Calculated properties

- Ru11Pt (space group Pmm2), +0.75% uniaxial strain along [100]: r²SCAN lattice parameter a 2.729 Å, b-axis length 12.84 Å, c lattice constant 4.686 Å, volumetric mass density 13.22 g/cm^3, mean nearest-neighbour distance 2.626 Å, shortest Pt–X distance (X in the first shell) 2.686 Å
- gamma′-Fe2Ni2N, under biaxial strain of -1.2% in the (001) plane: PBE lattice parameter a 3.709 Å, c lattice constant 3.832 Å, volumetric mass density 7.660 g/cm^3, mean nearest-neighbour distance 2.020 Å, shortest Fe–X distance (X in the first shell) 1.916 Å, longest Fe bond length in the first coordination shell 2.666 Å
- WOSe (space group #187), -1.5% axial strain in the [0001] direction: rev-vdW-DF2 lattice parameter a 3.033 Å, c lattice constant 11.67 Å, volumetric mass density 9.956 g/cm^3, mean nearest-neighbour distance 2.313 Å, shortest W–X distance (X in the first shell) 2.118 Å, longest W bond length in the first coordination shell 2.508 Å
- CsGeI3 (space group #160): r²SCAN lattice parameter a 8.432 Å, c lattice constant 10.75 Å, volumetric mass density 4.413 g/cm^3, mean nearest-neighbour distance 3.049 Å; vs experimental value: a = 8.358, c = 10.61 Å (293 K, diffraction)
- GaAlN2 (space group Pmn21), -0.8% biaxial strain in the (001) plane: PBE lattice parameter a 3.146 Å, b-axis length 5.451 Å, c lattice constant 5.156 Å, volumetric mass density 4.684 g/cm^3, mean nearest-neighbour distance 1.905 Å, shortest Ga–X distance (X in the first shell) 1.945 Å
- orthorhombic TiNiSi (space group Pnma), at 9 GPa: PBE lattice parameter a 6.057 Å, b-axis length 3.608 Å, c lattice constant 6.934 Å, volumetric mass density 5.903 g/cm^3, mean nearest-neighbour distance 2.366 Å, shortest Ti–X distance (X in the first shell) 2.544 Å; vs experimental value: TiNiSi (Pnma): a = 6.139 Å (powder, Guinier X-ray diffraction, on the paper's own axes)
- B2 ScAl (space group #221): PBE lattice parameter a 3.380 Å, volumetric mass density 3.095 g/cm^3, mean nearest-neighbour distance 2.927 Å; vs experimental value: a = 3.388 Å
- GaB3N2P2 (space group Pmm2): rVV10 lattice parameter a 3.076 Å, b-axis length 6.763 Å, c lattice constant 5.375 Å, volumetric mass density 2.853 g/cm^3, mean nearest-neighbour distance 1.621 Å
- orthorhombic Ba2SiO4, at 4 gigapascals: PBEsol lattice parameter a 7.421 Å, b-axis length 5.670 Å, c lattice constant 10.02 Å, volumetric mass density 5.776 g/cm^3, mean nearest-neighbour distance 1.921 Å, shortest Ba–X distance (X in the first shell) 2.624 Å; vs experimental value: Ba2SiO4 (Pnma): a = 7.507, b = 5.811, c = 10.22 Å (powder XRD, on the paper's own axes); Ba2SiO4 (Pnma) at ambient pressure: density = 5.48 g/cm³ (Eu2+-activated phosphor)
- Y3ScCu4 (space group #229): PBE lattice parameter a 6.861 Å, volumetric mass density 5.820 g/cm^3, mean nearest-neighbour distance 2.971 Å, shortest Y–X distance (X in the first shell) 2.971 Å, longest Y bond length in the first coordination shell 2.971 Å
- Fe4Co8Ga3Si (space group #166): PBE lattice parameter a 4.028 Å, c lattice constant 39.51 Å
- ordered ZnS0.5Se0.5 (space group #186), under biaxial strain of +2% in the (0001) plane: PBE lattice parameter a 4.029 Å, c lattice constant 12.80 Å, volumetric mass density 4.463 g/cm^3, mean nearest-neighbour distance 2.406 Å, shortest S–X distance (X in the first shell) 2.358 Å, longest S bond length in the first coordination shell 2.429 Å
- NbMoN2 (space group P-3m1): PBEsol lattice parameter a 2.869 Å, c lattice constant 5.715 Å, volumetric mass density 8.841 g/cm^3, mean nearest-neighbour distance 2.178 Å, shortest Mo–X distance (X in the first shell) 2.169 Å, longest Mo bond length in the first coordination shell 2.169 Å
- trigonal Se, -1.6% axial strain in the [11-20] direction: PBE+D3(BJ) lattice parameter a 4.036 Å, c lattice constant 5.161 Å, volumetric mass density 5.459 g/cm^3, mean nearest-neighbour distance 2.449 Å, shortest Se–X distance (X in the first shell) 2.448 Å, longest Se bond length in the first coordination shell 2.453 Å; vs experimental value: unstrained Se (grey, hexagonal (A8), P3121): a = 4.364, c = 4.959 Å (293 K); unstrained Se (metallic, P3121): density = 4.79 g/cm³ (298 K)
- Ge5Si (space group #44), under biaxial strain of +0.75% in the (001) plane: r²SCAN lattice parameter a 4.013 Å, b-axis length 12.03 Å, c lattice constant 5.597 Å, volumetric mass density 4.807 g/cm^3, mean nearest-neighbour distance 2.427 Å, shortest Si–X distance (X in the first shell) 2.409 Å
- BaSrHfTiO6 (space group #47): PBEsol lattice parameter a 4.053 Å, b-axis length 5.687 Å, c lattice constant 5.691 Å, volumetric mass density 6.928 g/cm^3, mean nearest-neighbour distance 2.153 Å, shortest O–X distance (X in the first shell) 1.954 Å
- AuCuSn2 (space group Imm2): PBE lattice parameter a 4.348 Å, b-axis length 10.69 Å, c lattice constant 7.438 Å, volumetric mass density 9.563 g/cm^3, mean nearest-neighbour distance 2.690 Å, shortest Au–X distance (X in the first shell) 2.672 Å
- HfZr2TiN4 (space group #12): r²SCAN lattice parameter a 10.55 Å, b-axis length 3.174 Å, c lattice constant 5.502 Å, volumetric mass density 8.507 g/cm^3, mean nearest-neighbour distance 2.216 Å, lattice parameter β (conventional cell) 99.90 degrees
- ordered Ba0.5Sr0.5F2 (space group #129), under biaxial strain of -0.5% in the (001) plane: PBEsol lattice parameter a 4.175 Å, c lattice constant 12.02 Å, volumetric mass density 4.769 g/cm^3, mean nearest-neighbour distance 2.557 Å, shortest Sr–X distance (X in the first shell) 2.522 Å, longest Sr bond length in the first coordination shell 2.526 Å
- BiSbSeTe2 (space group Pm): PBE+D3(BJ) lattice parameter a 7.333 Å, b-axis length 4.245 Å, c lattice constant 10.20 Å, volumetric mass density 7.136 g/cm^3, mean nearest-neighbour distance 2.963 Å, lattice parameter β (conventional cell) 102.9 degrees
- ZrCrN2 (space group P4/mmm), +1.5% biaxial strain in the (001) plane: PBEsol lattice parameter a 3.153 Å, c lattice constant 4.327 Å, volumetric mass density 6.610 g/cm^3, mean nearest-neighbour distance 2.164 Å, shortest N–X distance (X in the first shell) 2.164 Å, longest N bond length in the first coordination shell 2.229 Å
- InAlN2 (space group R3m): LDA lattice parameter a 3.277 Å, c lattice constant 16.28 Å, volumetric mass density 5.587 g/cm^3, mean nearest-neighbour distance 1.938 Å
- RbK2VO3 (space group #198): PBE+U lattice parameter a 8.770 Å
- Nb2W2Se5Te3 (space group #156), under biaxial strain of -0.5% in the (0001) plane: rev-vdW-DF2 lattice parameter a 3.444 Å, c lattice constant 26.64 Å, volumetric mass density 8.077 g/cm^3, mean nearest-neighbour distance 2.623 Å, shortest W–X distance (X in the first shell) 2.560 Å, longest W bond length in the first coordination shell 2.735 Å